Within LDA, Ru2VGe (Fm-3m) (remark: in its own antiferromagnetic order) is found to have a magnetization M of 0.0 μB per atom.
Within r2SCANh, rhombohedral Sb (R-3m) is found to have a compression modulus of 35 GPa. Experiment gives it a bulk modulus of 38.3 GPa (298 K).
CdO (Fm-3m) was studied in BLYP (remark: the same as its TO mode, since it is a metal in this method), where its νLO(Γ) equals 204 1/cm. When it is measured, the zone-centre LO phonon is 65.5 meV, or 528 cm⁻¹.
1T-SnS2 was studied in optB88-vdW (remark: without LO-TO splitting), where its highest-frequency Γ mode without LO–TO splitting equals 323 1/cm. Experiment gives SnS2 (P-3m1) a highest zone-centre phonon of 339 cm⁻¹ (single crystal, room-temperature far-infrared reflectivity).
PbCuAsS3 (Pmn21) was studied in PBE0, where its enthalpy of formation equals -0.4 eV/atom.
Within r²SCAN, LiCrGe2O6 pyroxene is found to have a magnetization M of 0.3 μB per atom.
Within DD-r2SCANH with spin-orbit coupling, CsCu2I3 (Cmcm) (on the r2SCAN+rVV10 structure) is found to have a theoretical direct band gap of 4.04 eV.
Rb2AgVS4 (Fddd) was studied in r²SCAN, where its volume equals 29 Å³/atom. As measured, it has a volume of 28.16 Å³/atom (diffraction).
Within PBE0, beta-K2CrO4 (remark: the highest of several in any direction) is found to have a νLO(Γ) of 1021 1/cm.
CsH2PO4 (P21/m) was studied in PBE0, where its isotropic modulus of rigidity equals 9.22 GPa, its E_iso equals 24.2 GPa, its ν_iso equals 0.314, its stiffness matrix element C11 equals 81.1 GPa, its stiffness matrix element C12 equals 8.7 GPa and its stiffness matrix element C13 equals 9.8 GPa.
chalcopyrite LiInTe2 was studied in r²SCAN, where its volume equals 33 Å³/atom.
tetragonal TlSe was studied in PBEsol, where its volume equals 28 Å³/atom. In experiments on it, the volume is 28.02 Å³/atom (diffraction).